Relaxed structures from a DFT study of interstitial Zn in ZrSiO4 (I41/amd)

They can include metastable forms and reference structures, such as a clean host or a free molecule. Learned potentials proposed many of the starting structures, and made any amorphous part.

A periodic cell (O64Si16ZnZr16, charge +2), relaxed in r2SCAN with forces of up to 0.27 eV/Å left:
97
Lattice="6.6226 -6.6226 5.988 6.6226 6.6226 5.988 -6.6226 -6.6226 5.988" pbc="T T T"
O 1.241 -1.542 2.641
O -1.212 -1.711 2.653
Si 0.003 -1.63 3.733
Zr 3.366 1.696 3.775
O 3.333 -0.438 4.131
O 3.333 -2.874 4.18
O 0.062 -2.855 4.787
O -0.028 -0.403 4.791
Zr 0.032 -4.949 5.22
Si 3.316 -1.631 5.245
O -2.058 -4.858 5.59
O 2.093 1.653 5.621
O 2.094 -4.969 5.669
O 4.518 -4.953 5.65
O 4.534 1.679 5.668
O -4.544 -5.041 5.834
O 2.091 -1.627 6.304
O 4.537 -1.628 6.309
Si 3.309 -4.954 6.745
Si -3.177 -4.857 6.721
Zr 0.003 -1.642 6.735
Zr 6.623 -1.628 6.737
Si 3.295 1.665 6.724
Zr 6.468 4.835 6.678
O 6.543 -3.712 7.133
O 6.624 0.438 7.149
O 6.655 2.858 7.149
O -0.03 -6.173 7.152
O 6.418 -6.155 7.194
O 0.003 -3.732 7.155
Zn -4.966 -6.488 7.477
O -3.106 -6.154 7.774
O 3.341 -6.174 7.816
O -3.231 -3.71 7.836
O 3.309 -3.733 7.813
O 3.298 0.452 7.803
O 3.285 2.886 7.795
Si 0.002 -4.953 8.223
Si 6.49 -4.859 8.248
Zr 3.308 -1.645 8.232
Si 6.633 1.639 8.23
Zr -3.157 -8.411 8.289
Zr 3.296 -8.263 8.25
O -1.168 -8.299 8.668
O 1.241 -8.244 8.651
O 5.393 -1.658 8.667
O -1.224 -1.628 8.659
O 1.221 -1.627 8.664
O 7.836 -1.647 8.65
O 7.857 -5.04 9.135
O -1.206 -4.952 9.317
O 1.218 -4.969 9.298
O 7.849 1.649 9.301
O 5.405 1.669 9.275
O 5.372 -4.86 9.378
Si 0.052 -8.27 9.741
Zr 3.282 -4.949 9.749
Si -0.004 -1.631 9.725
Si 6.62 -1.649 9.729
Zr 9.926 1.635 9.745
Zr 3.329 1.668 9.689
O 3.27 -9.501 10.162
O 3.33 -7.051 10.155
O 3.25 -2.854 10.18
O 9.894 -2.869 10.156
O 3.341 -0.402 10.177
O 9.923 -0.429 10.157
O 0.039 -9.492 10.799
O 0.01 -7.05 10.799
O -0.022 -2.874 10.788
O 6.664 -2.879 10.794
O -0.02 -0.437 10.838
O 6.604 -0.429 10.802
Zr -0.054 -11.549 11.192
Si 3.315 -8.271 11.228
Zr 0.008 -4.987 11.208
Si 3.309 -1.63 11.235
Si 9.882 -1.648 11.216
Zr 6.602 -4.957 11.27
O 2.085 -4.972 11.656
O 4.528 -4.952 11.681
O 2.098 -8.27 12.305
O 4.542 -8.281 12.289
O 4.523 -1.71 12.315
O 11.102 -1.678 12.289
O 8.693 -1.622 12.306
O 2.07 -1.544 12.325
Si 3.302 -4.983 12.727
Zr 6.638 -1.641 12.708
O 6.636 -6.171 13.153
O 6.649 -3.735 13.161
O 3.309 -6.185 13.807
O 3.279 -3.764 13.808
Zr 3.313 -8.248 14.217
Si 6.639 -4.958 14.232
O 7.84 -4.969 15.334
O 5.401 -4.944 15.289

A periodic cell (O64Si16ZnZr16), relaxed in r2SCAN with forces of up to 0.26 eV/Å left:
97
Lattice="6.6226 -6.6226 5.988 6.6226 6.6226 5.988 -6.6226 -6.6226 5.988" pbc="T T T"
Zn 1.455 -0.001 2.235
O -1.176 -1.652 2.673
O 1.214 -2.473 2.837
Si 0.051 -1.805 3.748
Zr 3.392 1.719 3.767
O 3.255 -0.423 4.147
O 3.445 -2.88 4.197
O 0.121 -0.474 4.733
O -0.164 -2.9 4.94
Zr -0.002 -4.979 5.245
Si 3.326 -1.639 5.234
O 4.502 -4.955 5.63
O -2.093 -4.934 5.628
O 2.088 1.675 5.623
O -4.553 -4.94 5.724
O 2.076 -4.942 5.67
O 4.517 1.639 5.655
O 2.095 -1.695 6.296
O 4.536 -1.564 6.312
Si 3.305 -4.955 6.727
Si -3.272 -4.891 6.72
Zr -0.003 -1.668 6.743
Zr 6.63 -1.572 6.705
Si 3.292 1.663 6.725
Zr 6.644 4.896 6.784
O 6.403 -5.995 7.139
O 6.523 -3.596 7.124
O 6.541 2.825 7.099
O -0.007 -6.179 7.16
O -0.004 -3.741 7.202
O 6.64 0.45 7.157
O 3.312 -6.169 7.807
O -3.189 -6.11 7.798
O -3.265 -3.697 7.814
O 3.334 -3.736 7.794
O 3.28 0.45 7.804
O 3.302 2.884 7.793
Zr -3.337 -8.392 8.226
Zr 3.335 -8.269 8.233
Si 0.006 -4.971 8.239
Si 6.452 -4.753 8.208
Zr 3.319 -1.647 8.223
Si 6.629 1.665 8.24
O 1.237 -8.261 8.646
O -1.207 -8.242 8.635
O -1.206 -1.615 8.677
O 1.233 -1.631 8.659
O 5.403 -1.62 8.667
O 7.851 -1.64 8.663
O 7.8 -4.87 9.183
O -1.203 -4.961 9.326
O 1.224 -4.977 9.304
O 7.828 1.538 9.329
O 5.395 1.674 9.292
O 5.357 -4.861 9.361
Si 0.007 -8.257 9.706
Zr 3.278 -4.962 9.737
Si 0.021 -1.629 9.747
Si 6.628 -1.649 9.732
Zr 3.311 1.66 9.721
Zr 9.919 1.661 9.73
O 3.325 -7.053 10.146
O 3.335 -2.878 10.117
O 3.322 -9.492 10.155
O 9.954 -2.857 10.172
O 3.301 -0.429 10.178
O 9.944 -0.422 10.167
O -0.003 -9.477 10.768
O 0.013 -7.034 10.78
O 0.011 -2.885 10.771
O 6.65 -2.891 10.786
O 6.601 -0.453 10.827
O 0.046 -0.426 10.842
Zr -0.035 -11.554 11.194
Si 3.323 -8.268 11.226
Zr 6.606 -4.981 11.239
Zr 0.003 -4.949 11.232
Si 3.328 -1.684 11.215
Si 9.947 -1.633 11.244
O 2.096 -4.97 11.651
O 4.537 -5.006 11.661
O 2.093 -8.275 12.285
O 4.529 -8.225 12.312
O 2.108 -1.804 12.269
O 4.544 -1.695 12.286
O 8.719 -1.641 12.3
O 11.159 -1.633 12.317
Si 3.315 -5.005 12.721
Zr 6.62 -1.658 12.723
O 6.643 -6.186 13.12
O 6.626 -3.755 13.142
O 3.29 -6.212 13.795
O 3.345 -3.814 13.811
Zr 3.321 -8.246 14.23
Si 6.629 -4.977 14.21
O 5.408 -5.004 15.279
O 7.845 -4.963 15.289

A periodic cell (O64Si16ZnZr16, charge -2), relaxed in r2SCAN with forces of up to 0.18 eV/Å left:
97
Lattice="6.6226 -6.6226 5.988 6.6226 6.6226 5.988 -6.6226 -6.6226 5.988" pbc="T T T"
O -1.215 -1.659 2.688
O 1.23 -1.654 2.671
Zr 3.336 1.703 3.723
Si 0.015 -1.681 3.755
O 3.239 -2.789 4.086
O 3.343 -0.395 4.129
O 0.045 -2.903 4.821
O -0.005 -0.471 4.828
Si 3.304 -1.626 5.213
Zr 0.135 -5.003 5.284
O 4.518 -4.549 5.414
O -2.009 -4.971 5.572
O -4.396 -4.908 5.646
O 2.254 -5.054 5.677
O 2.081 1.637 5.65
O 4.519 1.632 5.728
O 2.094 -1.67 6.301
O 4.528 -1.641 6.279
Si 3.619 -5.072 6.731
Zr 6.626 -1.657 6.733
Zr 6.518 5.008 6.745
Si -3.083 -5.05 6.819
Zr -0.007 -1.701 6.753
Si 3.274 1.629 6.753
O 5.373 -5.861 7.037
O 0.19 -6.231 7.124
O -0.111 -3.806 7.162
O 6.623 -3.73 7.171
O 6.653 0.439 7.169
O 6.639 2.9 7.182
Zn -4.952 -6.312 7.44
O 3.128 -6.233 7.845
O 3.427 -3.809 7.805
O -3.312 -3.724 7.799
O 3.276 0.396 7.811
O 3.274 2.854 7.822
O -2.029 -5.829 7.941
Zr -3.22 -8.262 8.224
Si -0.312 -5.066 8.24
Si 6.416 -5.058 8.153
Zr 3.314 -1.705 8.214
Si 6.637 1.662 8.238
Zr 3.289 -8.283 8.251
O 5.396 -1.662 8.643
O -1.171 -8.347 8.657
O 1.242 -8.302 8.672
O 1.216 -1.673 8.666
O -1.218 -1.643 8.691
O 7.838 -1.64 8.655
O 1.059 -5.052 9.29
O 7.713 -4.924 9.32
O 5.412 1.646 9.278
O 7.858 1.665 9.315
O 5.327 -4.972 9.391
O -1.2 -4.522 9.564
Si 0.034 -8.272 9.74
Zr 3.182 -5.002 9.686
Si 6.614 -1.664 9.717
Zr 9.952 1.708 9.722
Si 0.007 -1.626 9.757
Zr 3.343 1.651 9.763
O 3.338 -9.484 10.149
O 3.265 -2.9 10.149
O 9.849 -2.851 10.14
O 3.312 -0.468 10.143
O 3.304 -7.063 10.18
O 9.979 -0.422 10.171
O 0.075 -9.471 10.818
O -0.053 -7.038 10.785
O 6.593 -2.862 10.803
O -0.033 -0.387 10.828
O 6.627 -0.441 10.777
O 0.077 -2.779 10.891
Zr -0.013 -11.543 11.247
Si 3.317 -8.287 11.239
Zr 6.589 -4.974 11.194
Zr -0.015 -4.903 11.235
Si 3.294 -1.678 11.215
Si 9.893 -1.653 11.219
O 2.077 -4.959 11.641
O 4.521 -4.976 11.678
O 2.092 -8.262 12.3
O 4.536 -8.288 12.312
O 4.522 -1.656 12.285
O 8.686 -1.682 12.287
O 11.097 -1.726 12.299
O 2.078 -1.649 12.301
Si 3.298 -4.966 12.718
Zr 6.64 -1.657 12.707
O 6.658 -6.225 13.147
O 6.662 -3.765 13.132
O 3.281 -6.186 13.788
O 3.29 -3.727 13.774
Zr 3.308 -8.278 14.22
Si 6.657 -4.989 14.202
O 5.411 -4.981 15.224
O 7.852 -4.98 15.304

A periodic cell (O64Si16ZnZr16, charge -4), relaxed in r2SCAN with forces of up to 0.22 eV/Å left:
97
Lattice="6.6226 -6.6226 5.988 6.6226 6.6226 5.988 -6.6226 -6.6226 5.988" pbc="T T T"
Zn 1.65 0.34 1.544
O -1.209 -1.627 2.705
O 1.2 -2.132 2.762
Zr 3.318 1.701 3.681
Si 0.019 -1.765 3.773
O 3.301 -2.787 4.101
O 3.292 -0.38 4.155
O 0.084 -0.502 4.792
O -0.076 -2.927 4.91
Si 3.306 -1.623 5.215
Zr 0.109 -5.017 5.306
O 4.527 -4.54 5.384
O -4.358 -4.691 5.523
O -2.03 -5.015 5.583
O 2.076 1.663 5.649
O 2.255 -5.036 5.69
O 4.52 1.611 5.732
O 2.092 -1.71 6.301
O 4.522 -1.605 6.29
Si 3.646 -5.062 6.713
Zr 6.631 -1.646 6.722
Si 3.271 1.634 6.744
Si -3.181 -5.016 6.798
Zr -0.006 -1.707 6.767
Zr 6.608 4.963 6.824
O 5.345 -5.809 7.028
O 0.17 -6.233 7.134
O -0.13 -3.808 7.19
O 6.524 -3.626 7.227
O 6.669 0.424 7.176
O 6.615 2.845 7.157
O 3.125 -6.219 7.837
O 3.441 -3.802 7.795
O -3.258 -3.649 7.776
O 3.25 0.399 7.797
O 3.283 2.862 7.81
O -2.062 -5.801 7.946
Si 6.441 -5.045 8.116
Zr -3.325 -8.256 8.216
Zr 3.306 -8.264 8.238
Si -0.355 -5.074 8.247
Zr 3.323 -1.692 8.21
Si 6.645 1.643 8.248
O -1.175 -8.315 8.641
O 1.249 -8.312 8.677
O 1.227 -1.669 8.672
O -1.199 -1.608 8.712
O 5.39 -1.605 8.665
O 7.844 -1.633 8.664
O 1.046 -5.052 9.281
O 7.736 -4.869 9.321
O 5.414 1.646 9.281
O 7.848 1.623 9.343
O 5.355 -5.003 9.386
O -1.212 -4.517 9.578
Si 0.018 -8.271 9.728
Zr 3.186 -4.997 9.664
Si 6.618 -1.662 9.722
Zr 9.963 1.728 9.713
Si 0.03 -1.602 9.784
Zr 3.329 1.675 9.755
O 3.42 -9.437 10.114
O 3.318 -2.9 10.114
O 3.289 -0.465 10.146
O 3.293 -7.039 10.174
O 9.874 -2.846 10.153
O 9.982 -0.415 10.182
O 0.056 -9.459 10.816
O -0.055 -7.027 10.77
O 6.59 -2.871 10.795
O 6.637 -0.452 10.795
O 0.092 -2.787 10.878
O 0.033 -0.373 10.859
Si 3.334 -8.267 11.229
Zr 6.596 -4.993 11.176
Zr -0.021 -4.897 11.231
Si 3.314 -1.692 11.203
Si 9.917 -1.646 11.233
Zr 0.045 -11.539 11.353
O 2.08 -4.958 11.612
O 4.522 -4.989 11.671
O 2.101 -8.269 12.278
O 4.546 -8.224 12.309
O 2.101 -1.763 12.26
O 4.54 -1.66 12.267
O 8.693 -1.683 12.288
O 11.118 -1.701 12.317
Si 3.289 -4.976 12.705
Zr 6.625 -1.666 12.721
O 6.675 -6.229 13.116
O 6.653 -3.773 13.12
O 3.245 -6.204 13.763
O 3.262 -3.76 13.768
Zr 3.317 -8.265 14.233
Si 6.639 -5.002 14.191
O 5.361 -5.032 15.15
O 7.837 -4.979 15.278

A periodic cell (O64Si16ZnZr16, charge -4, atomic moments summing to 1.4 μB), relaxed in r2SCAN with forces of up to 0.18 eV/Å left:
97
Lattice="6.6226 -6.6226 5.988 6.6226 6.6226 5.988 -6.6226 -6.6226 5.988" pbc="T T T"
Zn 1.656 0.342 1.498
O 1.213 -1.861 2.707
O -1.221 -1.642 2.695
Zr 3.294 1.689 3.676
Si 0.011 -1.705 3.759
O 3.261 -2.789 4.093
O 3.323 -0.389 4.158
O 0.04 -0.473 4.811
O -0.018 -2.905 4.86
Si 3.306 -1.629 5.213
Zr 0.122 -5.002 5.294
O 4.525 -4.533 5.393
O -2.015 -5.012 5.576
O -4.374 -4.727 5.555
O 2.262 -5.048 5.685
O 2.084 1.642 5.673
O 4.541 1.6 5.759
O 2.093 -1.698 6.303
O 4.526 -1.633 6.288
Si 3.654 -5.071 6.721
Zr -0.009 -1.701 6.75
Zr 6.628 -1.669 6.73
Si -3.15 -5.065 6.796
Si 3.285 1.621 6.756
Zr 6.579 5.019 6.762
O 5.368 -5.828 7.019
O 0.178 -6.228 7.128
O -0.128 -3.808 7.173
O 6.584 -3.694 7.202
O 6.676 0.42 7.186
O 6.638 2.87 7.169
O 3.133 -6.229 7.837
O 3.442 -3.808 7.795
O -3.267 -3.688 7.768
O 3.264 0.388 7.816
O 3.282 2.853 7.819
O -2.052 -5.824 7.951
Zr 3.31 -8.276 8.237
Zr -3.268 -8.236 8.203
Si -0.344 -5.071 8.247
Si 6.462 -5.072 8.174
Zr 3.317 -1.704 8.213
Si 6.644 1.654 8.242
O -1.163 -8.325 8.651
O 1.254 -8.31 8.678
O 1.215 -1.694 8.664
O -1.213 -1.638 8.681
O 5.393 -1.629 8.655
O 7.836 -1.65 8.667
O 1.049 -5.051 9.28
O 5.415 1.645 9.279
O 7.855 1.665 9.332
O 5.327 -5.008 9.392
O 7.689 -4.724 9.415
O -1.213 -4.524 9.573
Si 0.033 -8.273 9.738
Zr 3.191 -5.003 9.673
Si 6.61 -1.656 9.727
Zr 9.961 1.724 9.713
Si 0.005 -1.631 9.757
Zr 3.332 1.665 9.77
O 3.399 -9.453 10.121
O 3.323 -2.903 10.107
O 9.865 -2.844 10.138
O 3.287 -7.049 10.177
O 3.275 -0.475 10.155
O 9.978 -0.415 10.172
O 0.067 -9.468 10.819
O -0.045 -7.037 10.784
O 6.538 -2.828 10.837
O -0.019 -0.388 10.809
O 6.648 -0.427 10.777
O 0.06 -2.791 10.876
Si 3.325 -8.278 11.229
Zr 6.599 -4.958 11.189
Zr -0.027 -4.898 11.239
Si 3.301 -1.705 11.21
Si 9.903 -1.649 11.219
Zr 0.021 -11.559 11.296
O 2.079 -4.96 11.622
O 4.518 -4.975 11.68
O 2.097 -8.274 12.287
O 4.541 -8.247 12.301
O 2.097 -1.852 12.263
O 8.684 -1.687 12.281
O 11.1 -1.704 12.304
O 4.534 -1.643 12.272
Si 3.288 -4.969 12.714
Zr 6.625 -1.653 12.721
O 6.672 -6.233 13.141
O 6.658 -3.769 13.137
O 3.254 -6.202 13.771
O 3.288 -3.753 13.785
Zr 3.309 -8.287 14.222
Si 6.649 -5 14.201
O 5.388 -5.018 15.191
O 7.849 -4.982 15.286

A periodic cell (O64Si16ZnZr16, charge -3, atomic moments summing to 0.8 μB), relaxed in r2SCAN with forces of up to 0.17 eV/Å left:
97
Lattice="6.6226 -6.6226 5.988 6.6226 6.6226 5.988 -6.6226 -6.6226 5.988" pbc="T T T"
O 1.211 -1.783 2.71
O -1.227 -1.653 2.7
Zr 3.32 1.705 3.696
Si 0.002 -1.709 3.769
O 3.251 -2.785 4.089
O 3.311 -0.38 4.134
O 0.01 -0.481 4.826
O -0.005 -2.915 4.855
Si 3.296 -1.617 5.205
Zr 0.124 -5.007 5.295
O 4.517 -4.529 5.401
O -2.022 -4.989 5.584
O -4.394 -4.867 5.613
O 2.258 -5.051 5.681
O 4.525 1.624 5.738
O 2.08 1.651 5.655
O 2.089 -1.682 6.298
O 4.521 -1.623 6.274
Si 3.635 -5.069 6.725
Zr 6.624 -1.651 6.725
Si -3.12 -5.041 6.828
Zr -0.008 -1.701 6.759
Si 3.276 1.631 6.752
Zr 6.559 4.985 6.767
O 5.355 -5.829 7.025
O 0.187 -6.23 7.125
O -0.118 -3.806 7.174
O 6.583 -3.683 7.187
O 6.661 0.429 7.176
O 6.648 2.873 7.18
Zn -4.961 -6.295 7.482
O 3.126 -6.23 7.841
O 3.43 -3.807 7.797
O -3.269 -3.678 7.783
O 3.264 0.396 7.808
O 3.278 2.853 7.824
O -2.037 -5.821 7.944
Si 6.43 -5.047 8.139
Zr -3.249 -8.262 8.203
Zr 3.299 -8.281 8.244
Si -0.326 -5.069 8.243
Zr 3.318 -1.702 8.207
Si 6.642 1.65 8.246
O -1.163 -8.328 8.647
O 5.395 -1.64 8.646
O 1.251 -8.307 8.674
O 1.222 -1.676 8.669
O -1.207 -1.625 8.698
O 7.839 -1.638 8.658
O 1.053 -5.054 9.286
O 7.709 -4.885 9.345
O 5.412 1.639 9.28
O 7.855 1.655 9.331
O 5.336 -4.989 9.386
O -1.206 -4.523 9.568
Si 0.032 -8.268 9.733
Zr 3.186 -5.005 9.674
Si 6.614 -1.663 9.718
Zr 9.954 1.722 9.715
Si 0.018 -1.616 9.767
Zr 3.338 1.649 9.768
O 3.357 -9.479 10.149
O 3.305 -2.91 10.118
O 9.858 -2.845 10.143
O 3.309 -0.478 10.139
O 3.299 -7.061 10.176
O 9.983 -0.413 10.178
O 0.072 -9.467 10.812
O -0.049 -7.034 10.78
O 6.587 -2.862 10.803
O 0.001 -0.378 10.837
O 6.634 -0.442 10.781
O 0.074 -2.785 10.881
Si 3.322 -8.283 11.237
Zr 6.59 -4.979 11.19
Zr -0.02 -4.899 11.237
Si 3.31 -1.7 11.201
Si 9.902 -1.647 11.224
Zr -0.004 -11.539 11.274
O 2.078 -4.968 11.625
O 4.52 -4.981 11.675
O 2.095 -8.263 12.295
O 4.539 -8.259 12.31
O 2.098 -1.744 12.263
O 4.54 -1.66 12.266
O 8.686 -1.684 12.285
O 11.1 -1.711 12.307
Si 3.291 -4.973 12.711
Zr 6.635 -1.659 12.714
O 6.666 -6.225 13.145
O 6.656 -3.767 13.131
O 3.271 -6.194 13.78
O 3.276 -3.748 13.773
Zr 3.313 -8.27 14.228
Si 6.655 -4.991 14.202
O 5.405 -4.997 15.215
O 7.851 -4.974 15.297

A periodic cell (O64Si16ZnZr16, charge -1, atomic moments summing to 0.8 μB), relaxed in r2SCAN with forces of up to 0.24 eV/Å left:
97
Lattice="6.6226 -6.6226 5.988 6.6226 6.6226 5.988 -6.6226 -6.6226 5.988" pbc="T T T"
O 1.263 -1.756 2.64
O -1.186 -1.685 2.722
Zr 3.31 1.62 3.722
Si 0.112 -1.834 3.758
O 3.307 -2.917 4.145
O 3.304 -0.481 4.127
O 0.05 -3.037 4.801
O 0.055 -0.589 4.813
Zr -0.008 -5.15 5.175
Si 3.305 -1.69 5.208
O -4.511 -4.963 5.646
O -2.079 -4.978 5.637
O 2.074 -5.02 5.628
O 4.509 -5.013 5.647
O 2.137 1.584 5.646
O 4.569 1.629 5.662
O 2.095 -1.689 6.287
O 4.532 -1.667 6.258
Si -3.296 -4.985 6.716
Si 3.284 -5.001 6.711
Zr 0.002 -1.707 6.742
Zr 6.612 -1.67 6.724
Si 3.341 1.632 6.713
Zr 6.667 4.996 6.703
O -0.02 -6.226 7.118
O 6.619 -3.774 7.058
O 6.673 0.444 7.096
O 6.662 -6.154 7.16
O -0.005 -3.784 7.157
O 6.62 2.886 7.161
O -3.274 -6.222 7.766
O 3.251 -6.219 7.779
O -3.276 -3.77 7.793
O 3.3 -3.751 7.756
O 3.304 0.433 7.794
O 3.318 2.866 7.768
Zr -3.271 -8.314 8.198
Zr 3.249 -8.325 8.2
Si -0.034 -5.01 8.201
Zr 3.34 -1.633 8.192
Si 6.633 1.63 8.195
Si 6.55 -4.835 8.339
O 7.802 -1.815 8.624
O 1.216 -1.656 8.631
O 5.385 -1.466 8.561
O -1.222 -8.282 8.654
O 1.218 -8.296 8.653
O -1.234 -1.684 8.657
O -1.24 -5.013 9.283
O 1.166 -5.049 9.284
O 7.929 -4.965 9.26
O 5.401 1.625 9.254
O 7.854 1.576 9.264
Zn 5.199 -6.405 9.362
O 5.817 -3.668 9.408
Si -0.007 -8.3 9.722
Zr 3.211 -4.798 9.717
Si 6.531 -1.996 9.687
Si 0.002 -1.676 9.707
Zr 3.306 1.649 9.712
Zr 9.946 1.616 9.701
O 3.295 -9.521 10.128
O 3.34 -7.095 10.149
O 3.277 -2.758 10.104
O 9.921 -0.472 10.127
O 9.958 -2.902 10.178
O 3.315 -0.377 10.16
O 6.51 -0.6 10.726
O -0.008 -9.528 10.765
O 0.011 -7.081 10.786
O 0.025 -2.893 10.781
O 0.017 -0.465 10.794
O 7.091 -2.833 11.045
Si 3.31 -8.322 11.222
Zr 0.015 -4.984 11.202
Zr 6.696 -4.875 11.176
Si 9.961 -1.667 11.227
Si 3.324 -1.596 11.215
Zr 0.007 -11.61 11.252
O 4.561 -4.97 11.582
O 2.102 -4.938 11.65
O 2.092 -8.306 12.284
O 4.539 -8.34 12.275
O 4.55 -1.708 12.269
O 11.193 -1.661 12.298
O 2.114 -1.632 12.29
O 8.787 -1.579 12.349
Si 3.357 -4.994 12.683
Zr 6.66 -1.689 12.703
O 6.624 -6.221 13.121
O 6.583 -3.764 13.211
O 3.336 -6.229 13.743
O 3.36 -3.786 13.775
Zr 3.27 -8.318 14.22
Si 6.614 -5.026 14.218
O 5.4 -5.052 15.3
O 7.846 -5.002 15.28

A periodic cell (O64Si16ZnZr16, charge +1, atomic moments summing to 0.8 μB), relaxed in r2SCAN with forces of up to 0.29 eV/Å left:
97
Lattice="6.6226 -6.6226 5.988 6.6226 6.6226 5.988 -6.6226 -6.6226 5.988" pbc="T T T"
Zn 1.647 -0.007 2.294
O 1.124 -1.893 2.703
O -1.27 -1.685 2.654
Si -0.1 -1.739 3.768
Zr 3.43 1.733 3.784
O 3.377 -2.882 4.193
O 3.277 -0.402 4.16
O 0.006 -0.438 4.742
O -0.098 -2.901 4.874
Zr 0.016 -4.986 5.237
Si 3.305 -1.632 5.232
O -2.071 -4.896 5.61
O 2.095 1.671 5.629
O -4.533 -4.963 5.725
O 2.103 -4.952 5.66
O 4.553 -4.997 5.672
O 4.537 1.666 5.673
O 2.074 -1.664 6.293
O 4.524 -1.604 6.307
Si 3.321 -4.96 6.733
Si -3.241 -4.876 6.71
Zr -0.008 -1.662 6.749
Zr 6.614 -1.625 6.725
Si 3.294 1.66 6.73
Zr 6.551 4.852 6.691
O 0.008 -6.178 7.149
O 6.545 -3.711 7.117
O 6.597 2.835 7.13
O 6.609 -6.178 7.25
O 0.004 -3.742 7.181
O 6.64 0.429 7.16
O 3.321 -6.175 7.81
O -3.108 -6.095 7.784
O -3.276 -3.697 7.817
O 3.323 -3.737 7.799
O 3.287 0.441 7.8
O 3.295 2.88 7.798
Zr -3.177 -8.418 8.224
Zr 3.289 -8.27 8.232
Si 0.019 -4.968 8.229
Si 6.501 -4.844 8.23
Zr 3.304 -1.65 8.229
Si 6.622 1.639 8.236
O -1.137 -8.227 8.641
O 1.255 -8.27 8.659
O 5.391 -1.661 8.662
O 7.831 -1.671 8.651
O -1.226 -1.634 8.665
O 1.214 -1.639 8.661
O 7.83 -4.937 9.223
O -1.181 -4.952 9.33
O 1.229 -4.978 9.303
O 5.368 -4.892 9.344
O 5.394 1.645 9.283
O 7.832 1.658 9.315
Si 0.046 -8.268 9.732
Zr 3.283 -4.96 9.738
Si 6.615 -1.666 9.728
Si -0.004 -1.64 9.73
Zr 3.317 1.661 9.715
Zr 9.93 1.656 9.729
O 3.298 -9.498 10.157
O 3.312 -7.052 10.155
O 3.272 -2.869 10.151
O 9.931 -2.855 10.164
O 3.305 -0.422 10.167
O 9.913 -0.42 10.154
O 0.01 -9.496 10.785
O 0.023 -7.054 10.807
O -0.017 -2.881 10.788
O 6.646 -2.898 10.789
O -0.005 -0.441 10.834
O 6.613 -0.449 10.802
Zr 0.001 -11.571 11.19
Si 3.304 -8.273 11.225
Zr 0.02 -4.985 11.225
Si 3.288 -1.653 11.229
Si 9.91 -1.629 11.225
Zr 6.602 -4.968 11.262
O 2.088 -4.984 11.644
O 4.529 -4.989 11.664
O 2.081 -8.286 12.293
O 4.527 -8.255 12.296
O 4.541 -1.709 12.265
O 2.06 -1.645 12.301
O 8.701 -1.64 12.297
O 11.136 -1.646 12.284
Si 3.301 -5.016 12.719
Zr 6.623 -1.654 12.718
O 6.635 -6.185 13.134
O 6.629 -3.749 13.152
O 3.291 -6.223 13.791
O 3.272 -3.832 13.808
Zr 3.301 -8.253 14.217
Si 6.627 -4.973 14.218
O 5.405 -4.983 15.288
O 7.839 -4.973 15.302

A periodic cell (O64Si16ZnZr16, charge +2), relaxed in r2SCAN with forces of up to 0.32 eV/Å left:
97
Lattice="6.6226 -6.6226 5.988 6.6226 6.6226 5.988 -6.6226 -6.6226 5.988" pbc="T T T"
O 1.271 -1.745 2.626
O -1.174 -1.849 2.69
Si 0.13 -1.813 3.74
Zr 3.34 1.645 3.72
O 3.326 -0.454 4.145
O 3.312 -2.896 4.162
O -0.054 -0.449 4.647
O 0.117 -2.929 4.869
Zr 0.024 -5.015 5.244
Si 3.322 -1.669 5.224
O 2.118 -5.051 5.681
O -4.526 -5.008 5.655
O -2.078 -4.957 5.65
O 4.567 -4.951 5.672
O 2.103 1.608 5.652
O 4.54 1.637 5.65
O 4.54 -1.682 6.298
O 2.091 -1.624 6.289
Si -3.299 -4.974 6.723
Si 3.345 -4.989 6.737
Zr 6.641 -1.638 6.707
Si 3.325 1.599 6.712
Zr 6.666 4.917 6.689
Zr 0.012 -1.684 6.763
O 6.723 -3.725 7.084
O 6.637 2.858 7.141
O -0.006 -6.204 7.154
O 0.015 -3.76 7.173
O 6.625 0.431 7.152
O 6.57 -6.208 7.28
O -3.297 -6.193 7.798
O 3.437 -6.217 7.838
O 3.257 -3.764 7.808
O -3.31 -3.748 7.787
O 3.348 0.408 7.799
O 3.296 2.821 7.781
Zr 3.19 -8.431 8.155
Zr -3.273 -8.292 8.215
Si -0.02 -4.985 8.222
Si 6.725 -4.865 8.196
Zr 3.33 -1.646 8.202
Si 6.641 1.646 8.23
O -1.21 -8.289 8.635
O 1.211 -8.257 8.631
O -1.203 -1.657 8.645
O 5.417 -1.696 8.637
O 7.859 -1.66 8.642
O 1.235 -1.642 8.652
Zn 5.09 -6.652 9.139
O -1.22 -4.977 9.303
O 1.2 -5.004 9.301
O 7.873 -4.915 9.317
O 5.435 -4.788 9.253
O 7.864 1.641 9.297
O 5.421 1.674 9.3
Si -0.007 -8.28 9.715
Si 0.012 -1.653 9.721
Si 6.637 -1.664 9.707
Zr 3.33 1.634 9.731
Zr 9.953 1.642 9.715
Zr 3.169 -4.808 9.768
O 3.268 -9.496 10.117
O 3.393 -7.043 10.136
O 9.958 -2.89 10.143
O 3.294 -2.829 10.147
O 3.349 -0.42 10.134
O 9.969 -0.448 10.145
O 0.019 -9.506 10.763
O 0.002 -7.061 10.785
O 0.024 -2.885 10.784
O 6.642 -2.874 10.8
O 6.622 -0.451 10.785
O 0 -0.45 10.821
Zr 0.017 -11.585 11.18
Si 3.329 -8.296 11.211
Zr -0.02 -4.981 11.232
Si 9.961 -1.67 11.208
Si 3.323 -1.61 11.222
Zr 6.673 -4.914 11.254
O 4.535 -4.962 11.595
O 2.093 -4.945 11.651
O 4.566 -8.319 12.257
O 2.11 -8.245 12.268
O 4.544 -1.656 12.28
O 8.718 -1.68 12.272
O 11.156 -1.687 12.318
O 2.103 -1.625 12.279
Si 3.341 -4.973 12.71
Zr 6.604 -1.656 12.696
O 6.624 -6.193 13.094
O 6.653 -3.754 13.14
O 3.341 -6.199 13.769
O 3.35 -3.755 13.778
Zr 3.323 -8.285 14.207
Si 6.637 -4.993 14.199
O 5.423 -4.99 15.276
O 7.86 -5.003 15.267
